Simulation summary

We ran DFT (r2SCAN) on Tb2Ir2Al (Immm) and found that its V/N is 20.2 Å^3/atom.

When RuTeSe (Pca21) is calculated with hybrid DFT (HSE06), the computed energy band gap is 1.13 eV.

We ran r²SCAN+rVV10 on Mn2FeCl7 (P1) and found that its energetic preference for ferromagnetism over the lowest-lying alternative ordering is -152 meV per magnetic atom.

When vacancy-ordered double perovskite Rb2TiCl6 (Fm-3m) is calculated with r²SCAN+rVV10, the E_f is -2.19 eV/atom. When Rb2TiCl6 (Fm-3m) is measured, the formation enthalpy is -1767 kJ/mol, or -2.035 eV/atom.

When PuCoAl (P-62m) is calculated with DFT (r2SCAN), the computed energy band gap is 0.00 eV.

When ordered CaMnSb0.5As1.5 (Imm2) is calculated with r²SCAN+rVV10, the energy of the lowest non-altermagnetic order relative to the lowest altermagnetic order is 1.7 meV per magnetic atom, the mean altermagnetic band splitting is 0.006 eV and the largest altermagnetic splitting between spin-up and spin-down bands is 0.10 eV.

When NaAcS2 (I41/amd) is calculated with r²SCAN+rVV10, the total magnetic moment per atom is 0.00 μ_B/atom.

We ran r²SCAN+U on Li5Mn2O2F8 (P1) (remark: the magnetic order is undecided) and found that its total magnetic moment per atom is 0.00 μ_B/atom.

We ran HSEsol on ordered InI0.25Br0.75 (Pmm2) and found that its E_f is -0.63 eV/atom.

We ran DFT-PBE on BiRhTe (Pca21) and found that its total magnetic moment per atom is 0.00 μ_B/atom.

When Zr2CoSb2 (Pn-3m) is calculated with DFT (r2SCAN), the total magnetic moment per atom is 0.00 μ_B/atom.

When FeF2 (Fddd) is calculated with r²SCAN+U, the total magnetic moment per atom is 0.00 μ_B/atom. As measured, FeF2 (amorphous) has a saturation moment per atom of 1.3 μB (film, approximate; saturated at high field, below 21 K, magnetization).

We ran DFT (r2SCAN) on SrMnSbF (P4/nmm) and found that its crystallographic density Dx is 5.32 g/cm3, its energy relative to competing phases is -44 meV atom⁻¹ and its cohesive energy per atom is 4.17 eV/atom.

When Li4GeO4 (Cmcm) is calculated with the RPA on the volume (on PBEsol's orbitals), the volume in the random-phase approximation is 9.59 Å^3/atom. When it is measured, the volume is 9.60 Å³/atom (diffraction).

We ran r²SCAN+rVV10 on ordered Cs0.4Li0.6I (Immm) and found that its crystallographic density Dx is 3.89 g/cm3, its energy relative to competing phases is 74 meV atom⁻¹ and its cohesive energy per atom is 2.84 eV/atom.

We ran r²SCAN+rVV10 on K4PdTeSe4 (Pmmm) and found that its crystallographic density Dx is 4.11 g/cm3 and its cohesive energy per atom is 3.13 eV/atom.